First-principles data

* Na<sub>3</sub>Pr<sub>2</sub>YO<sub>6</sub> (C2/c): r2SCAN+rVV10 average volume per atom 15 Å³ per atom
* MgNiIr<sub>5</sub>CdB<sub>2</sub> (P2/m): HSE magnetic moment per atom 0.0 μ_B/atom
* Na<sub>3</sub>Dy<sub>4</sub>Cu<sub>24</sub>AuO<sub>32</sub> (Im-3): r2SCAN+U average volume per atom 11 Å³ per atom
* CsSc<sub>16</sub>Te<sub>20</sub> (P2/m): r2SCAN+rVV10 elongation of the equilibrium crystal shape 1.03, equilibrium morphology flatness 2.62, Wulff area ratio A<sub>hkl</sub>/A<sub>total</sub> for the dominant form 58 %, surface energy weighted by Wulff facet area fractions 0.42 J/m^2, 5 nm particle formation energy -1.302 eV/atom, sphericity of the Wulff shape 0.75
* Gd6MoO12 (R-3): r²SCAN E<sub>f</sub> -3.4 eV/atom
* Ti<sub>2</sub>FeCo<sub>3</sub>GaGe (P4/nmm), (100) surface plane: r²SCAN specific surface energy 2.2 J/m^2
* IrZn<sub>2</sub>Al<sub>4</sub> (Cmcm): r²SCAN magnetic moment per atom 0.0 μ_B/atom
* InO(NO<sub>3</sub>) (Pcca): rev-vdW-DF2 average volume per atom 13 Å³ per atom
* Ga<sub>4</sub>As<sub>3</sub>P (P-43m), (110) surface plane: r2SCAN+rVV10 specific surface energy 0.9 J/m^2
* MgRuB<sub>2</sub> (Pnma): r²SCAN B<sub>0</sub> 188 GPa
* Sc<sub>2</sub>Te<sub>2</sub>Se (R-3m): HSE computed direct band gap 1.84 eV, computed band gap including spin-orbit coupling 0.69 eV
* tetraarsenic pentasulfide (As<sub>4</sub>S<sub>5</sub>) (P2<sub>1</sub>/m), (101) surface plane: r2SCAN+rVV10 specific surface energy 0.2 J/m^2
* Ca3In2N3 (I4/mmm), (001) surface: r²SCAN specific surface energy 1.0 J/m^2
* Hg<sub>4</sub>CdS<sub>5</sub> (P3m1): r2SCAN+rVV10 average volume per atom 26 Å³ per atom
* CsBaTaO4 (P4/nmm): HSE computed direct band gap 3.79 eV
* Hf3ZrNi4 (Pmm2): r²SCAN transport spin polarization (negative if minority spins dominate) 0.00 %, minimum plasma frequency over all directions 3.37 eV, largest principal value of the plasma frequency tensor 4.13 eV, ρλ figure of merit 15.6 10⁻¹⁶ Ω m², minimum ρλ over the transport axes 12.3 10⁻¹⁶ Ω m², ρ<sub>0λ</sub> along the worst transport axis 18.7 10⁻¹⁶ Ω m²
* KAu<sub>5</sub> (P6/mmm): r²SCAN average volume per atom 21 Å³ per atom; vs measured: volume 20.75 Å³/atom (diffraction)
* Co<sub>2</sub>Ni<sub>5</sub>Al (P4/mmm): r²SCAN ρ 8.41 g/cm3, E<sub>hull</sub> (compound itself excluded from the hull) 25 meV/atom, cohesive energy per atom 4.74 eV/atom, density of states at the Fermi level 0.71 per eV per atom
* KGdHfO<sub>4</sub> (P-42<sub>1</sub>m), (001) surface plane: the study of adsorption in HSE06 (starting from r2SCAN's structures) adsorption energy E<sub>ads</sub> of H<sub>2</sub>O calculated with the HSE06 hybrid functional -0.84 eV
* BiOTe2 (C2): r²SCAN ρ 7.47 g/cm3, E<sub>hull</sub> (compound itself excluded from the hull) 83 meV/atom, cohesive energy per atom 2.94 eV/atom
* Sb<sub>2</sub>SeS<sub>2</sub> (Pnma): r2SCAN+rVV10 E<sub>f</sub> -0.3 eV/atom
* Y<sub>3</sub>CuO<sub>6</sub> (P-1), neutral vacant oxygen site, O-rich: r²SCAN formation enthalpy 2.2 eV
* aluminium orthoborate (AlBO<sub>3</sub>) (P2<sub>1</sub>/c): r²SCAN computed band gap 7.2 eV
* Na3TaO4 (I-43m): HSE computed band gap 6.4 eV